Simulation summary

We ran WC on MgBa2As2 (Cmc21, no. 36) and found that its computed band gap is 0.83 eV.
We ran HSE06 on GaAlTe2 (Pnma) and found that its computed band gap is 1.49 eV.
When Co2ScBSi (Fmm2, no. 42) is calculated with BEEF-vdW, the computed band gap is 0.00 eV.
When AlAuTe2 (I-42d, no. 122) is calculated with AM05, the computed band gap is 0.26 eV.
We ran HSE06 on Cd6S2Te3Se (Cm) and found that its computed band gap is 0.96 eV.
We ran PBEsol on Ni5Ta (Cmmm, no. 65) (lattice parameters set to VNi5 values) and found that its computed band gap is 0.00 eV.
When PtBe5 (F-43m, no. 216) (-3.6% equibiaxial strain in (001)) is calculated with HSE12, the computed band gap is 0.41 eV.
When AgYSrSe3 (C2/m, no. 12) is calculated with DSH, the computed band gap is 1.99 eV.
We ran HISS on CdLi2GeBr6 (R3, no. 146) (lattice parameters set to Li2CdSnBr6 values) and found that its computed band gap is 3.70 eV.
We ran HISS on Ga3AlNAs3 (Pm) and found that its computed band gap is 0.21 eV.
We ran HSE06 on AlHfC2 (P4/mmm, no. 123) (uniaxial strain ∥ [001]: +2.4%, transverse dimensions constant) and found that its computed band gap is 0.00 eV.
When Fe2AlSi (P4/mmm) is calculated with HSE06, the computed band gap is 0.00 eV.
When Cu2SnSb (R3m) is calculated with r2SCAN, the computed band gap is 0.00 eV.
We ran r2SCAN on TiW (P4/nmm) and found that its computed band gap is 0.00 eV.
In the lab, FeZr2 (phase not stated) shows a band gap of 0 eV (a metal, no gap). We ran OFR2 on FeZr2 (Cmcm, no. 63) and found that its computed band gap is 0.00 eV.
In the lab, unstrained AlN (P63mc) shows a band gap of 6.23 eV (300 K). We ran DD-r2SCANH on wurtzite AlN (-2.4% equibiaxial strain in (11-20)) and found that its computed band gap is 6.74 eV.
Measurements on unstrained In2Zn3O6 (lamellar, wurtzite-type ZnO slabs interspersed with InO3 lamella, R-3m) find a band gap of 2.6 eV. We ran r2SCAN0 on In2Zn3O6 (R3m, no. 160) (+1.5% equibiaxial strain in (0001)) and found that its computed band gap is 3.28 eV.
We ran HSE06 on ordered FeAl0.75Ga0.25Ge (I4mm, no. 107) and found that its computed band gap is 0.00 eV.
We ran HSE06 on Au2CuSbSe4 (I-42m) (at 0.5 GPa) and found that its computed band gap is 0.00 eV.
We ran HSE06 on LiTi (P4/nmm, no. 129) and found that its computed band gap is 0.00 eV.
When Be2ZnCdS4 (Pc) is calculated with HSE06, the computed band gap is 4.08 eV.
When PbCaF6 (Fm-3m, no. 225) is calculated with BLYP, the computed band gap is 3.21 eV.
When Rb3NbSeTe3 (R3m) (-2.4% biaxial strain in the (0001) plane) is calculated with PBEsol, the computed band gap is 1.13 eV.
As measured, In0.5Al0.5P (zincblende random alloy, F-43m) has a smallest direct gap of 2.6 eV (film, low-temperature optical absorption). We ran HSE06 on ordered In0.5Al0.5P (I-42d, no. 122) (-3% equibiaxial strain in (001)) and found that its computed band gap is 2.27 eV.
We ran HSE06 on Sn3C5 (P-43m) (remark: doubtful) and found that its computed band gap is 0.35 eV.
We ran r2SCAN on CoFe7 (Im-3m, no. 229) and found that its computed band gap is 0.00 eV.
When ordered Sc2In0.5Al0.5 (P-6m2, no. 187) (under +1.5% shear between [0001] and [1-100]) is calculated with r2SCAN+SOC, the computed band gap is 0.00 eV.
When unstrained CuYO2 (phase not stated) is measured, the optical gap is 3.5 eV. We ran r2SCAN+SOC on delafossite CuYO2 (R-3m, no. 166) (+1% equibiaxial strain in (11-20)) and found that its computed band gap is 2.86 eV.
We ran HSE06 on V4MoHf (F-43m, no. 216) and found that its computed band gap is 0.00 eV.
We ran HSE06 on Ta3Mo5 (P4/mmm) and found that its computed band gap is 0.00 eV.
When InYSi2O7 (C2, no. 5) is calculated with PBEsol, the computed band gap is 3.62 eV.
When Al2Se5 (C2/m, no. 12) (ε_[010] = -1%, uniaxial) is calculated with r2SCAN+rVV10, the computed band gap is 1.58 eV.